DFT results

Within DFT (PBEsol), FeCo2Pd (space group P4/mmm) (remark: without LO-TO splitting) is found to have a highest zone-center phonon frequency of 263 cm-1.
ordered Cs0.5Rb0.5H (space group #123) ((110) biaxial strain, ε∥ = +2.4%, ε⊥ = 0) was studied in DFT (PBEsol) (remark: without LO-TO splitting), where its highest zone-center phonon frequency equals 690 cm-1.
Measurements on unstrained LiNO3 (R-3c) find a highest zone-centre phonon of 1385 cm⁻¹ (single crystal, polarized Raman spectroscopy). LiNO3 (space group #167) (under uniaxial strain of +0.5% in the [1-100] direction) was studied in DFT (PBEsol) (remark: without LO-TO splitting), where its highest zone-center phonon frequency equals 1410 cm-1.
CoRhAl6 (space group R3m) was studied in SevenNet-0 (machine-learned potential) (remark: without LO-TO splitting), where its highest zone-center phonon frequency equals 389 cm-1.
Within HSE06 hybrid DFT, MgPo (space group #216) (remark: without LO-TO splitting) is found to have a highest zone-center phonon frequency of 220 cm-1.
Cd2Al2SiGeO8F2 (space group C2) was studied in SevenNet-0+D3(BJ) (machine-learned potential) (remark: without LO-TO splitting), where its highest zone-center phonon frequency equals 909 cm-1.
Within vdW-DF-cx, MgIn2 (space group #139) ([110] axis strained by +4.5%, remaining dimensions unchanged) (remark: doubtful: the differences between the cells may be largely numerical noise or rounding; without LO-TO splitting) is found to have a highest zone-center phonon frequency of 184 cm-1.
La2Au6Si (space group #164) was studied in PET-MAD-S 1.6 (machine-learned potential) (remark: without LO-TO splitting), where its highest zone-center phonon frequency equals 271 cm-1.
Within DFT (PBEsol), YInOTe2 (space group P4/nmm) (remark: without LO-TO splitting) is found to have a highest zone-center phonon frequency of 499 cm-1.
Within DFT (PBEsol), Y3RuSn3Ge2 (space group #189) (remark: without LO-TO splitting) is found to have a highest zone-center phonon frequency of 218 cm-1.
Within PET-OMAD-S (machine-learned potential), ordered YSe0.8S0.2 (space group #139) (remark: without LO-TO splitting) is found to have a highest zone-center phonon frequency of 299 cm-1.
COTe (space group #160) (P = 1 GPa) was studied in r2SCAN+D3(BJ) (remark: without LO-TO splitting), where its highest zone-center phonon frequency equals 1967 cm-1.
VCoGe (space group #129) was studied in PET-OMat-S (machine-learned potential) (remark: without LO-TO splitting), where its highest zone-center phonon frequency equals 326 cm-1.
Within DFT (PBEsol), NbRu2Co (space group #25) (remark: without LO-TO splitting) is found to have a highest zone-center phonon frequency of 231 cm-1.
In5N3Sb2 (space group #160) was studied in MACE-MPA-0 (machine-learned potential) (remark: without LO-TO splitting), where its highest zone-center phonon frequency equals 537 cm-1.
Within PET-OMat-S (machine-learned potential), KRuF6 (space group #148) (remark: without LO-TO splitting) is found to have a highest zone-center phonon frequency of 621 cm-1.